Simulation summary

1. CrNb2Si6 (space group C222): BEEF-vdW E_form -0.42 eV atom⁻¹
2. tungstic oxide (space group P-42_1m), -1.6% [001] uniaxial strain: r2SCAN (remark: doubtful) hole effective mass mh* harmonically averaged over directions 1.713 m₀
3. Zn2Cd4Se3Te3 (space group Cm): PET-OMat-S (machine-learned potential) polycrystalline shear modulus in the Voigt-Reuss-Hill approximation 17.20 GPa, Young's modulus (Voigt–Reuss–Hill average) 45.34 GPa, Poisson's ratio νH in the Hill approximation 0.318, isotropic aggregate VP 3.456 km/s, transverse sound velocity vt of the polycrystalline aggregate 1.785 km/s, θD from the mean sound velocity 189.9 K
4. Bi3Mg4Cs (space group P4/mmm): HSE06 calculated VBM–CBM gap 1.18 eV
5. ordered TaSi0.5Ge1.5 (space group C2): OFR2 (remark: doubtful: it includes the strain energy of another functional's geometry) E_form -0.21 eV atom⁻¹
6. IrZr (space group Pmma): r2SCAN calculated VBM–CBM gap 0.00 eV
7. Zn17Y2 (space group R-3m), +1.2% (0001) biaxial strain: r2SCAN a-axis lattice constant 8.973 Å, c-axis lattice parameter 12.88 Å, mass per unit volume 7.149 g cm⁻³, ⟨dNN⟩ 2.600 Å, minimum first-shell distance around Zn 2.539 Å, longest Zn–neighbour distance in the first coordination sphere 3.182 Å [observed: unstrained Zn17Y2 (R-3m): a = 8.972, c = 13.141 Å (diffraction)]
8. Ba5Sb2OS (space group P4/mmm): PBEsol single-crystal elastic constant C13 21.51 GPa, single-crystal elastic constant C33 75.14 GPa, single-crystal elastic constant C44 18.15 GPa, Poisson's ratio νH in the Hill approximation 0.261, isotropic aggregate VP 3.642 km/s, transverse sound velocity vt of the polycrystalline aggregate 2.072 km/s
9. MoCo4Ni3 (space group I4/mmm), at 6 GPa: r2SCAN net magnetic moment μ 0.87 μ_B/atom
10. Pb4ZnSe5 (space group R-3m): r2SCAN calculated VBM–CBM gap 0.42 eV
11. Nb2CrMo (space group P4/mmm): MACE-MPA-0 (machine-learned potential) lowest Γ-point phonon frequency excluding acoustic modes (imaginary reported as negative) 165.9 cm⁻¹
12. SnCe (space group Pm-3m): HSE03 N(E) within ~0.2 eV of EF 1.257 states/eV per atom, spin polarisation in the vicinity of the Fermi level 26.90 %, largest single-site spin moment (m_max) 1.084 μ_B